Calculated properties

When Ga2InBAs4 (space group R3m) (-2.4% (0001) biaxial strain) is calculated with r²SCAN, the lowest optical phonon at the zone centre (negative if imaginary) is 41.31 cm⁻¹. We ran r2SCAN+D3(BJ) on In3P2As (space group P-3m1) (uniaxial strain ∥ [0001]: +1%, transverse dimensions constant) and found that its density of states within about 0.2 eV of the Fermi level is 0.454 states/eV per atom. When ordered K3CuI0.5Br1.5 (space group C2) (at the lattice parameters of K6Au2IBr3) is calculated with PET-MAD-S 1.6 (machine-learned potential), the lowest optical phonon at the zone centre (negative if imaginary) is 40.28 cm⁻¹. We ran r²SCAN on Rb4HCl3 (space group Cmmm) (at a pressure of 4 GPa) and found that its lowest optical phonon at the zone centre (negative if imaginary) is 23.98 cm⁻¹, its mean electronic relative permittivity is 2.498 and its long-wavelength refractive index (mean over directions) is 1.581. We ran HSE06 on NiAs-type SnAu (-2.4% (0001) biaxial strain) and found that its volume is 22.3 Å³ per atom. In experiments on unstrained SnAu (P63/mmc), the volume is 22.35 Å³/atom (diffraction). We ran r2SCAN+rVV10 on Cd2K3Cl7 (space group I4/mmm) (at the lattice parameters of Rb3Cd2Cl7) and found that its theoretical smallest direct gap is 3.628 eV. When Ru (space group Fm-3m) is calculated with r²SCAN, the highest zone-centre vibration of the computed cell is 139.9 cm⁻¹, the Poisson's ratio (Hill average) is 0.260, the longitudinal speed of sound in a polycrystal is 6.914 km/s, the transverse speed of sound in a polycrystal is 3.939 km/s and the elastic Debye temperature is 545.9 K. When Ru (A3, P63/mmc) is measured, the Debye temperature is 580 K. When Ru (P63/mmc) is measured, the longitudinal speed of sound is 6.75 km/s (single crystal). When Ru (hcp, P63/mmc) is measured, the Poisson's ratio is 0.25 (298 K, annealed) and the transverse speed of sound is 3740 m/s, or 3.74 km/s. When NiCoLaAs2 (space group I-4m2) is calculated with MACE-MPA-0 (machine-learned potential), the shear modulus (Hill average) is 44.84 GPa, the Young's modulus (Hill average) is 117.1 GPa, the elastic constant C11 is 199.8 GPa, the elastic constant C12 is 57.56 GPa, the elastic constant C13 is 79.86 GPa and the elastic constant C33 is 105.4 GPa.